First-principles data

crystal; symmetry; theory; result; measured
MgHfTeO6; P4_2nm; r²SCAN; atomic volume 12 A^3/atom; -
NaAgF4; I4/mcm; r²SCAN; atomic volume 13 A^3/atom; volume = 13.50 Å³/atom (diffraction)
NbW4Ge2Si8; I4/mmm; PBEsol; bulk modulus B 215 GPa; -
LiGaWMo2O8; Cmc2_1; HSE06; atomic volume 10 A^3/atom; -
Y4C3Br4; P2/m; r2SCAN+D4; magnetic moment per atom 0.0 μ_B/atom; -
Sc4C3; I-43d; HSE06; calculated band-gap energy 1.0 eV; -
Zr4Zn2O; C2/m; r²SCAN; "density 6.92 g/cm³; energy above the lowest-energy combination of other phases 26 meV/atom; cohesive energy of the solid 5.09 eV per atom; density of states at the Fermi energy 0.87 per eV per atom"; -
Ag3Au3Ge10P12; C2; r2SCAN's bands fitted to HSE06's (with spin-orbit coupling); E_g used (HSE06+SOC) 0.78 eV; -